DFT results

MACE-MPA-0+D3(BJ) (machine-learned potential) run on germanium monotelluride in P21 finished: atomic volume = 30.2 Å³ per atom [measured: GeTe (Fm-3m): volume 26.81 Å³/atom (diffraction)]
HSE06 run on FeHfNiSi2 in I-4m2, point defect Sb_Si, substituted fraction x = 1/10 finished: DOS within ~0.4 eV of EF = 0.324 states/eV per atom
HSE06 run on TiAl3-type InPd3, point defect Ni_In, substituted fraction x = 1/8 (remark: doubtful) finished: ΔE_sub = 2.13 eV
r2SCAN run on GeLi9Si2 in Immm finished: formation energy from the elements = -0.28 eV per atom